Simulation summary

According to HSE06 hybrid DFT, Ba2Cu(PO4)2 (C2/m) has a calculated smallest direct band-gap energy E$_{g}$,dir of 4.18 eV and a ρ of 4.19 g/cm³.
According to HSE06 hybrid DFT, VKOF$_{3}$ (Cmc2$_{1}$) has a calculated smallest direct band-gap energy E$_{g}$,dir of 4.27 eV.
According to HSE06 hybrid DFT, LiSrBi (Pnma) has a calculated smallest direct band-gap energy E$_{g}$,dir of 1.07 eV.
According to HSE06 hybrid DFT, AuAgBr$_{4}$ (P2/c) has a calculated smallest direct band-gap energy E$_{g}$,dir of 1.29 eV.
At the HSE06 hybrid DFT level, AlLu$_{3}$O$_{6}$ (R$\bar{3}$) shows a calculated smallest direct band-gap energy E$_{g}$,dir of 6.26 eV, a ρ of 8.65 g/cm³ and a decomposition energy (negative if stable) of 34 meV/atom.
According to HSE06 hybrid DFT, CuSnF6 (P-1) has a calculated smallest direct band-gap energy E$_{g}$,dir of 4.57 eV.
At the r²SCAN+rVV10 level, Ba4OI6 (P63mc) shows a calculated smallest direct band-gap energy E$_{g}$,dir of 4.44 eV.
According to HSE06 hybrid DFT, NaK$_{2}$Sb (P4$_{2}$/mmc) has a calculated smallest direct band-gap energy E$_{g}$,dir of 1.22 eV.
According to r2SCAN meta-GGA, Na2MnH2O (Cc) has a calculated smallest direct band-gap energy E$_{g}$,dir of 2.27 eV.
In the lab, Sr3V2O8 (R-3m) shows a band gap of 3.45 eV (powder, 295 K, UV-visible diffuse reflectance). According to HSE06 hybrid DFT, strontium orthovanadate (R$\bar{3}$m) has a calculated smallest direct band-gap energy E$_{g}$,dir of 5.49 eV.
At the HSEsol level, K$_{2}$SiAs$_{2}$ (Ibam) shows a calculated smallest direct band-gap energy E$_{g}$,dir of 2.07 eV, a ρ of 2.95 g/cm³ and a decomposition energy (negative if stable) of -96 meV/atom.
According to HSE06 hybrid DFT, LuAl3Se6 (P622) has a calculated smallest direct band-gap energy E$_{g}$,dir of 3.69 eV.